Calculated properties

We ran GGA-PBEsol on Y<sub>4</sub>Ag<sub>4</sub>Se<sub>3</sub>STe<sub>4</sub> (Pm, #6) and found that its volume is 25.7 Å³/atom.
We ran HSE06 on InB<sub>4</sub>N<sub>5</sub> (I-4, #82) and found that its volume is 7.3 Å³/atom.
We ran PET-OMAD-S (machine-learned potential) on Ag<sub>5</sub>Cu<sub>3</sub> (I4mm, #107) (uniaxial [100] strain of -3%) and found that its volume is 14.6 Å³/atom.
When HfFePtSi<sub>2</sub> (I-4m2, #119) is calculated with PET-OMat-S (machine-learned potential), the volume is 14.7 Å³/atom.
We ran GGA-PBEsol on Mg<sub>2</sub>AgF<sub>5</sub> (Cmcm, #63) (-1% biaxial strain parallel to (001)) and found that its volume is 12.3 Å³/atom.
We ran GGA-PBEsol on Cs2TlCl5 (I4mm) and found that its volume is 35.6 Å³/atom. Measurements on Cs2TlCl5 (Pnma) find a volume of 32.49 Å³/atom (diffraction).
When Pb<sub>3</sub>Zn<sub>2</sub>Te<sub>5</sub> (R-3m, #166) is calculated with GGA-PBEsol, the volume is 28.8 Å³/atom.
We ran EAM (force field) on CoNi<sub>4</sub>Al<sub>5</sub> (P3m1, #156) (-1.2% biaxial strain parallel to (0001)) (remark: doubtful: it relaxed to a cell whose proportions differ from the given one's by over 8%) and found that its volume is 13.4 Å³/atom.
We ran PET-OMat-S (machine-learned potential) on In3AlSb4 (Pmm2) and found that its volume is 34.8 Å³/atom.
We ran r²SCAN on MnCoPd<sub>2</sub>Ni<sub>8</sub> (P-1, #2) and found that its volume is 11.6 Å³/atom.
When La<sub>4</sub>IrRh<sub>3</sub>Au<sub>2</sub> (Cm, #8) (uniaxial [100] strain of +1.5%) is calculated with HSE06, the volume is 23.4 Å³/atom.
When RhCu<sub>4</sub>Al<sub>5</sub> (C2/m, #12) (+3% biaxial strain parallel to (010)) is calculated with HISS, the volume is 14.6 Å³/atom.
We ran MACE-MPA-0 (machine-learned potential) on PdAgCuO<sub>4</sub> (Imma, #74) (+0.5% biaxial strain parallel to (001)) and found that its volume is 12.5 Å³/atom.
When C<sub>6</sub>H<sub>6</sub>INO (P2<sub>1</sub>, #4) (external pressure of 1 GPa) is calculated with r2SCAN+D3(BJ), the volume is 10.6 Å³/atom.
When α-tetrafluoromethane (external pressure of 2 GPa) is calculated with MACE-MPA-0+D3(BJ) (machine-learned potential), the volume is 13.0 Å³/atom. Measurements on CF4 (C2/c) at ambient pressure find a volume of 13.28 Å³/atom (diffraction).
When Cs<sub>2</sub>GeCl<sub>5</sub>Br (I4mm, #107) is calculated with PET-OMAD-S (machine-learned potential), the volume is 30.2 Å³/atom.
When Sc<sub>5</sub>Bi<sub>4</sub>S (Immm, #71) is calculated with PET-MAD-S 1.6 (machine-learned potential), the volume is 25.3 Å³/atom.
When Co<sub>2</sub>Au<sub>6</sub>Ni (Fmmm, #69) is calculated with GGA-PBEsol, the volume is 14.9 Å³/atom.
We ran r²SCAN on FeSn<sub>4</sub> (P4/mcc, #124) (remark: doubtful) and found that its volume is 22.7 Å³/atom.
When Rb2SrCdAs2 (P-4m2) is calculated with WC, the volume is 32.3 Å³/atom.
We ran rev-vdW-DF2 on CB4Cl6O (R3m) and found that its volume is 21.0 Å³/atom. Measurements on CB4Cl6O (R3m) find a volume of 22.69 Å³/atom (292 K, diffraction).
When La<sub>2</sub>Sb<sub>2</sub>O<sub>4</sub>I<sub>3</sub>Br (I4mm, #107) is calculated with optB88-vdW, the volume is 24.7 Å³/atom.
When Pb4STe3 (P4/mmm) (+1% uniaxial strain along [001]) is calculated with HSE06, the volume is 33.0 Å³/atom.
When PbHfS<sub>3</sub> (R3c, #161) is calculated with r²SCAN, the volume is 23.8 Å³/atom. Experiment gives PbHfS3 (Pnma) a volume of 23.40 Å³/atom (diffraction).
We ran r2SCAN+D3(BJ) on C<sub>3</sub>H<sub>5</sub>N<sub>3</sub>O<sub>8</sub> (Cmc2<sub>1</sub>, #36) (external pressure of 4 GPa) and found that its volume is 8.6 Å³/atom. In experiments on C3H5N3O8 (Cmc21) at ambient pressure, the volume is 10.48 Å³/atom (293 K, diffraction).
We ran B1WC on KCuF6 (R-3) and found that its volume is 14.1 Å³/atom.
We ran r²SCAN on Ba<sub>2</sub>C<sub>2</sub>I (C2/c, #15) and found that its volume is 30.5 Å³/atom.
When CuS2C2O6Cl6 (P-1) is calculated with r2SCAN+D3(BJ), the volume is 16.4 Å³/atom.
We ran HSE06 on SrVAlS<sub>4</sub> (P4/nbm, #125) and found that its volume is 24.2 Å³/atom.
We ran r²SCAN on VWZn (P3m1) and found that its volume is 14.4 Å³/atom.
When Ba<sub>4</sub>CuO<sub>5</sub> (I4/m, #87) is calculated with r²SCAN, the volume is 18.6 Å³/atom.
We ran rVV10 on C<sub>6</sub>H<sub>4</sub>ClNO (P2<sub>1</sub>, #4) and found that its volume is 11.4 Å³/atom.